First-principles data

[PET-OMAD-S (machine-learned potential)] orthorhombic Ag2 Ga1 Sn1 Sr1 (Imm2): polycrystalline shear modulus in the Voigt-Reuss-Hill approximation = 23.58 GPa, polycrystalline Young's modulus (Hill) = 62.23 GPa, ν_VRH = 0.319, longitudinal sound speed in the polycrystalline material = 3.512 km s⁻¹, v_t (polycrystal) = 1.810 km s⁻¹, Debye temperature from elastic constants = 213.1 K
[mBEEF] orthorhombic Ag1 Bi2 In2 Ni1 (F222): ΔH_f = 0.07 eV per atom
[HSEsol] TaTi2W3C3 (P3m1): average DOS within approximately ±0.2 eV of the Fermi level = 0.301 states/eV per atom
[PBEsol] orthorhombic Ag1 Hf1 Pd1 Rh1 (Pmmm) (remark: without LO-TO splitting): highest Γ-point phonon frequency = 216 cm-1
[PBEsol] monoclinic Ag1 Ge2 H6 Na1 (Pm): average electron effective mass = 0.48 mₑ
[PET-OMAD-S (machine-learned potential)] cubic Au2 In1 Pd1 (F-43m): mean atomic volume = 17.0 Å3/atom
[optB86b-vdW] cubic Al8 As7 N1 (F-43m) (remark: doubtful: it includes the strain energy of another functional's geometry): mixing energy relative to AlAs and AlN in the F-43m structure = 150.6 meV atom⁻¹
[SCAN] trigonal Cd2 Mg2 S1 Te3 (P3m1): mean atomic volume = 31.3 Å3/atom
[PBEsol] tetragonal Ag1 Cd1 Sn2 Sr1 (I-4m2) (remark: without LO-TO splitting): highest Γ-point phonon frequency = 182 cm-1
[optB88-vdW] triclinic S3 Se3 Ti1 Zr2 (P1): calculated minimum direct band gap = 0.730 eV
[vdW-DF3-opt2] wurtzite cadmium(II) oxide (P63mc), under biaxial strain of +4.5% in the (10-10) plane: mean atomic volume = 16.9 Å3/atom [observed: unstrained CdO (Fm-3m): volume 12.95 Å³/atom (diffraction)]
[HSE06] orthorhombic barium carbonate (Ama2), at the lattice parameters of SrCO3 (remark: doubtful: a control may not isolate what it is meant to, or may not be quite as described): calculated minimum direct band gap = 6.181 eV
[HSE06] hexagonal ordered TiSb0.5P0.5 (P63/mmc): mean atomic volume = 17.6 Å3/atom
[LDA] tetragonal Al5 Pt1 (I4/mcm): mean atomic volume = 16.5 Å3/atom
[PET-OMat-S (machine-learned potential)] trigonal Ba1 La1 Sn2 Zn2 (P-3m1): mean atomic volume = 29.5 Å3/atom
[HSE12s] rhombohedral As4 Hg1 In4 S1 (R3m), at the lattice parameters of HgIn4P4S: calculated VBM–CBM gap = 0.72 eV
[mBJ] rhombohedral Na1 Rh1 Se2 (R-3m): average electron effective mass = 0.42 mₑ
[PBEsol] cubic Al1 Hf1 Li1 Pt1 (F-43m) (remark: without LO-TO splitting): highest Γ-point phonon frequency = 417 cm-1
[PBEsol+D3] tetragonal tin carbide (P42/mnm), +1% [001] uniaxial strain, lateral dimensions fixed (remark: doubtful: the pseudopotential, basis or grid may have caused an error): calculated VBM–CBM gap = 1.58 eV
[rVV10] monoclinic Pt2 S3 Se3 Ti1 (Cm): mean atomic volume = 21.2 Å3/atom
[TM] tetragonal As1 B4 P1 Sb2 (I-42m): m_h* (harmonic average over directions) = 0.238 mₑ
[vdW-DF3-opt2] trigonal Pt4 S3 Se7 Sn1 (P3m1): average DOS within approximately ±0.4 eV of the Fermi level = 0.242 states/eV per atom
[r²SCAN] Nb5Ag (Cmmm), +3% uniaxial strain along [100]: unit cell dimension a = 4.828 Å, unit-cell parameter b = 13.45 Å, cell length c = 3.334 Å, volumetric mass density = 8.783 g/cc, mean nearest-neighbour (NN) spacing = 2.764 Å, shortest Nb–X distance (X in the first shell) = 2.734 Å
[r2SCAN+D3(BJ)-ATM] monoclinic Al1 La2 Lu1 O6 (P21/c) (remark: doubtful): average electron effective mass = 3.12 mₑ